- Mg₂ZrIr₃ (010) surface [Cmmm], film 20.1 angstroms in thickness: optB88-vdW vacuum work function 4.77 eV
- Ba₂PdCuP₂ (112̄0) surface [P6̄m2], film 8.3 angstroms in thickness: GAM vacuum work function 3.02 eV
- Fr₂ZnF₄ [I4/mmm], fluorine-site chlorine (ClF) (next to 1 Zn), site fraction 1/20: HSE06 computed max. energy gap near E_F 6.053 eV, computed E_LUMO − E_HOMO 6.053 eV
- Ti8CO4 [P-4m2]: r²SCAN length of lattice vector a 4.228 Å, unit cell dimension c 8.377 Å
- NbSiSb [P4/nmm]: PBEsol average DOS within approximately ±0.4 eV of the Fermi level 0.214 states/eV per atom
- CuIrS₂ (100) surface [P2/m], film 11.8 angstroms in thickness: r²SCAN ionisation energy 4.05 eV
- CoNiInSb [Pmma], neutral cobalt on the antimony site (CoSb), 32-atom supercell, referenced to the pure elements: SOGGA11 (remark: doubtful: it includes the strain energy of another functional's geometry) defect formation enthalpy ΔH_f 2.13 eV
- half-Heusler LiMgN (110) surface, film 3.5 angstroms in thickness: HSE06 computed band gap E_g 1.95 eV; vs expt.: bulk LiMgN (alloy, Fm-3m): band gap = 3.2 eV (photoacoustic spectroscopy)
- MgYNi2Si2 [P-3m1], (11-20) surface, 4.0 Å film: LDA computed band gap E_g 0.00 eV
- Sc3GaN4 [C2/m], (010) surface, 7.8 Å film: mBEEF computed lowest direct band-gap energy E_dir 1.092 eV
- Ca₂Ni₃AlSi₄ [P4̄m2], neutral silicon vacancy (VSi) (site 3 of 3), 30-atom supercell: r²SCAN average DOS within approximately ±0.4 eV of the Fermi level 0.452 states/eV per atom
- AlPS₂Se₂ [P222], neutral aluminum vacancy (VAl) (next to 4 S), 24-atom supercell: r2SCAN+D3(BJ)-ATM M_tot per cell 1 μB, max. atomic spin moment m_s 0.281 μB
- TiAg₂F₈ [P3̄m1]: mBEEF atomic volume 14.2 Å3/atom
- Y2InP [R-3m]: HSE06 average DOS within approximately ±0.4 eV of the Fermi level 0.374 states/eV per atom
- Mg₅Zn₃O₈ [I4/mmm]: HISS computed max. energy gap near E_F 5.096 eV, computed E_LUMO − E_HOMO 5.096 eV
- InGa₅As₅Sb [Pm], neutral interstitial arsenic (Asᵢ), 24-atom supercell, referenced to the pure elements: MACE-MPA-0 (machine-learned potential) defect formation enthalpy ΔH_f 2.21 eV
- Mg₂SeTe [R3̄m], neutral interstitial magnesium (Mgᵢ), 52-atom supercell: PBEsol (remark: doubtful) M_tot per cell 0.164 μB, max. atomic spin moment m_s 0.006 μB
- Zr₂SeTe₂S [Cm]: rVV10 bulk modulus B 30 GPa
- BaLaNi2As2 [P-3m1], Sn substituting for As, 1 in 8: PBEsol ΔE_sub 1.56 eV
- NiCu₃ [I4/mmm], neutral nickel vacancy (VNi), 32-atom host supercell, Cu-rich regime: MACE-MPA-0 (machine-learned potential) defect formation enthalpy ΔH_f 0.99 eV
- TaMo₈ (110) surface [I4/mmm], film 13.3 angstroms in thickness: r2SCAN+SOC vacuum work function 4.53 eV
- Ca₂AgCu₂ [C2/c]: MACE-MPA-0 (machine-learned potential) atomic volume 21.9 Å3/atom
- 2H-WTe₂, tungsten-site selenium (SeW), 25% Se substitution: r2SCAN+rVV10 computed E_LUMO − E_HOMO 0.000 eV
- La₃Ir (100) surface [Pnma], film 7.3 angstroms in thickness: PBEsol average DOS within approximately ±0.2 eV of the Fermi level 1.208 states/eV per atom